Computed values

tetragonal HfTa3Se8 in I-42m, No. 121 by PBE (remark: doubtful) → density of states within about 0.4 eV of the Fermi level 0.786 states/eV per atom
CuAu-ordered In0.5Al0.5As in P-4m2, No. 115 by PBEsol → bulk modulus 64 GPa
InGaAl2O6 in R3, -1.5% biaxial strain in the (0001) plane by PBEsol → calculated band gap 3.36 eV
tetragonal CsRbFCl in P4/mmm, No. 123 by PBEsol (remark: without LO-TO splitting) → top optical phonon 172 cm-1
monoclinic Ag2CoCrO4 in C2/m, No. 12 by PBE+U → lattice constant a 24.28 Å, lattice constant b 2.927 Å, lattice constant c 5.135 Å, β of the conventional cell 96.90 °
trigonal ordered GaTe0.25Se0.75 in P3m1, No. 156 by PET-OMat-S+D3(BJ) (machine-learned potential) → elastic constant C44 10.59 GPa
monoclinic WP2, uniaxial strain ∥ [001]: -1.2% by r2SCAN → density of states within about 0.2 eV of the Fermi level 0.288 states/eV per atom, energy relative to the unstrained cell 2.168 meV/atom, uniaxial stress, positive in tension -3.685 GPa
AlB2-type VB2 in P6/mmm, No. 191 by vdW-DF-cx → volume 7.7 Å³/atom; vs experiment: volume 7.82 Å³/atom (diffraction)
tetragonal ZnCdPbO3 in P4mm, No. 99 by rev-vdW-DF2 → energy of formation -1.04 eV/atom
tetragonal NaAlTe2 in I4/mcm, No. 140, uniaxial strain ∥ [100]: +3% by GW (G₀W₀@PBEsol) → calculated smallest direct gap 2.187 eV
demicheleite-(Br) (BiSBr) in Pnma, No. 62, uniaxial strain ∥ [010]: +0.75% by r2SCAN+D3(BJ) → volume 27.4 Å³/atom; vs experiment: unstrained BiSBr (Pnma): volume 26.00 Å³/atom (diffraction)
rhombohedral Hg2NF in R3m, No. 160 by PET-MAD-S 1.6 (machine-learned potential) → lowest optical phonon at the zone centre (negative if imaginary) 20.21 cm⁻¹
tetragonal NaBH4 in P42/nmc, No. 137, P-421c starting geometry by GW (G₀W₀@PBEsol) → calculated smallest direct gap 9.117 eV
ZrTiS4 in P-3m1, +3% biaxial strain in the (0001) plane, other dimensions held by GW (G₀W₀@PBE) → calculated band gap 1.09 eV
ordered SnSe0.5Te0.5, 2D sheet, biaxial strain ε_∥ = +3% by PBE → mean electron mass 0.12 m_e
LiTaO3 in Cmcm by TPSS → calculated smallest direct gap 3.900 eV; vs experiment: LiTaO3 (R3c): smallest direct gap 4.9 eV (298 K)
tetragonal InAsAl2N4 in P-42m, No. 111 by PW91 → density of states within about 0.2 eV of the Fermi level 0.115 states/eV per atom
trigonal ordered Ga0.5Al0.5N in P3m1, No. 156, +1.5% equibiaxial strain in (11-20), other strain components zero by PBE → lowest optical phonon at the zone centre (negative if imaginary) 182.0 cm⁻¹, mean electronic relative permittivity 5.279, long-wavelength refractive index (mean over directions) 2.298; vs experiment: Ga0.5Al0.5N (alloy, P63mc): electronic permittivity 4.4 (film, in the basal plane, infrared ellipsometry)
tetragonal Sr2ScNbO6 in P4/mmm, No. 123 by PBE (remark: doubtful: it includes the strain energy of another functional's geometry) → energy of formation -3.26 eV/atom
cubic Ba2CaOsO6 in Fm-3m, No. 225, at 3 gigapascals by PBEsol → net moment 0.16 μB/atom
monoclinic Cd2ZnSSe2 in Cm, No. 8, -2% equibiaxial strain in (100) by r2SCAN → calculated smallest direct gap 1.240 eV
monoclinic SnGeSb4Te8 in C2/m, No. 12 by PBE → energy of formation -0.02 eV/atom
T′-Nd2CuO4 in I4/mmm, No. 139, +3.6% [100]/[001] shear strain by SevenNet-0 (machine-learned potential) → energy relative to the unstrained cell 1.896 meV/atom, shear stress 1.218 GPa
SnPb4SSe4 in C2/m by PET-OMat-S (machine-learned potential) → lowest optical phonon at the zone centre (negative if imaginary) 16.65 cm⁻¹
rhombohedral PtAu in R-3m, No. 166 by EAM (force field) → shear modulus (Hill average) 33.97 GPa, Young's modulus (Hill average) 96.76 GPa, elastic constant C11 253.6 GPa, elastic constant C12 184.2 GPa, elastic constant C13 189.9 GPa, elastic constant C33 290.6 GPa
Ba4InNbO8 in C2/m, at 6 GPa by r2SCAN → volume 15.8 Å³/atom
CdI2-type MgI2, +0.8% equibiaxial strain in (0001) by LDA → calculated band gap 3.29 eV
ScAl3N4 in Pm-3m, +2% uniaxial strain along [110] by r2SCAN0 → calculated band gap 4.37 eV
orthorhombic AlVO2Se2 in Cmmm, No. 65 by PBEsol → density of states within about 0.2 eV of the Fermi level 0.605 states/eV per atom, spin polarisation near the Fermi level 68.04 %, largest spin moment on one atom 1.461 μB
hexagonal-diamond Ge in P63/mmc, No. 194, uniaxial strain ∥ [11-20]: -0.5% by GFN1-xTB (tight binding) → calculated band gap 0.00 eV
orthorhombic ordered Ge0.25Si0.75O2 in Immm, No. 71, -1.5% equibiaxial strain in (001) by rigid-ion Morse (force field) → volume 8.4 Å³/atom
GeSb2Se4, 2D sheet by HSEsol → calculated band gap 0.27 eV